Simulation summary

As measured, Cd2Ta2O7 (Fd-3m) has a band gap of 3.35 eV. With vdW-DF2, we obtain for pyrochlore cadmium pyrotantalate a computed E_gap of 2.14 eV.

In experiments on NpSe3 (P21/m), a = 5.592, b = 4.002, c = 9.422 Å (single crystal, 100 K, single-crystal X-ray diffraction, on the paper's own axes). Calculations on the neptunium selenide NpSe3 (space group P21/m, no. 11) with rVV10 yield a lattice parameter a of 5.710 Å, a length of lattice vector b of 4.132 Å, a lattice parameter c of 9.447 Å, a density ρ of 7.115 g/cc, an average nearest-neighbour interatomic distance of 2.659 Å and a lattice angle β of the conventional cell of 96.97 deg.

Experimentally, CuBiS2 (emplectite, Pnma) has a density of 6.38 g/cm³. With DFT-PBEsol, we obtain for the copper bismuth sulfide CuBiS2 (space group Fdd2, no. 43) a lattice parameter a of 7.616 Å, a length of lattice vector b of 9.664 Å, a lattice parameter c of 9.204 Å, a density ρ of 6.601 g/cc, an average nearest-neighbour interatomic distance of 2.358 Å and a shortest interatomic distance of 2.265 Å.

With WC, we obtain for the (100) surface of paramontroseite VO2 (space group Pnma) (13.9 Å film) a DOS near EF (about ±0.2 eV) of 0.386 states/eV per atom, a spin polarization ratio near the Fermi energy of 99.64 % and a highest spin magnetic moment among all atomic sites of 1.120 μB.

With DFT-PBEsol, we obtain for the (11-20) surface of Al2Ga2NP3 (space group R3m, no. 160) (5.5 Å thick film) an ionization potential (IP) of 5.41 eV.

With HSE03, we obtain for the (101) surface of W-Mo compound W2Mo (space group I4/mmm, no. 139) (11.9 Å thick film) a workfunction of 4.05 eV.

With N12, we obtain for a neutral Tl vacancy (site 2 of 2) in AuTlSb (space group Pna21) (24-atom cell, from the pure elements) (remark: doubtful: it includes the strain energy of another functional's geometry) a formation energy of 0.52 eV.

Calculations on the (010) surface of zirconium sulfide Zr3S (space group Cmcm, no. 63) (10.0 Å thick film) with DFT-PBEsol yield a DOS near EF (about ±0.2 eV) of 1.100 states/eV per atom.

In experiments on bulk ZnSe0.5Te0.5 (alloy, F-43m), the band gap is 2.3 eV. With N12-SX, we obtain for the (110) surface of SeTeZn2 (space group I-42d, no. 122) (14.5 Å thick film) a computed minimum vertical band gap of 2.555 eV.

Calculations on the ruthenium palladium silicide Ru4PdSi5 (space group P4/mmm, no. 123) with DFT-r2SCAN yield a volume per atom of 12.7 Å³/atom.

With r²SCAN+rVV10, we obtain for the zirconium tin oxide ZrSnO4 (space group I41md, no. 109) (remark: doubtful: it includes the strain energy of another functional's geometry) a SnO2–ZrO2 mixing energy (P42/mnm endmembers as reference) of 36.24 meV per atom.

Calculations on Ta16Ru2C9 (space group R3m) (far pair) with PET-OMAD-S (machine-learned potential) yield a pairwise interaction energy ΔE_int (positive = repulsive) of -0.062 eV.